First-principles data

DFT-PBEsol predicts that RhFe₄Ti₅ (P4/mmm, No. 123) has a bulk modulus of 207 GPa.
MACE-MPA-0 (machine-learned potential) gives Ni₄Rh (I4/mmm, No. 139) a bulk modulus of 220 GPa.
DFT-PBEsol gives ScYSb₂ (P3̄m1, No. 164) a bulk modulus of 68 GPa.
EAM (force field) predicts that L10 CuAu (P4/mmm, No. 123) has a bulk modulus of 123 GPa. In the lab, CuAu (alloy, Fm-3m) shows a bulk modulus of 163 GPa ((C11+2C12)/3 from measured elastic constants).
DFT-HSE06 predicts that YLaO₂Te (I4mm, No. 107) has a bulk modulus of 78 GPa.
DFT-PBEsol predicts that LaAg5F8 (I-4m2) has a bulk modulus of 73 GPa.
MACE-MPA-0 (machine-learned potential) gives V3Cr4W (Im-3m) a bulk modulus of 287 GPa.
DFT-PBEsol predicts that Cu2ZnCdGa2S6 (P1) has a bulk modulus of 79 GPa.
DFT-PBEsol gives InPt₂Sc (P4/mmm, No. 123) a bulk modulus of 159 GPa.
DFT-PBEsol gives IrSnSe (P21/c) a bulk modulus of 135 GPa.
DFT-r2SCAN predicts that NiRh₃ (Fmmm, No. 69) has a bulk modulus of 257 GPa.
SevenNet-l3i5 (machine-learned potential) predicts that YRu4P12 (Im-3) has a bulk modulus of 165 GPa. When YRu4P12 (Im-3) is measured, the bulk modulus is 183 GPa (powder, high-pressure synchrotron X-ray diffraction).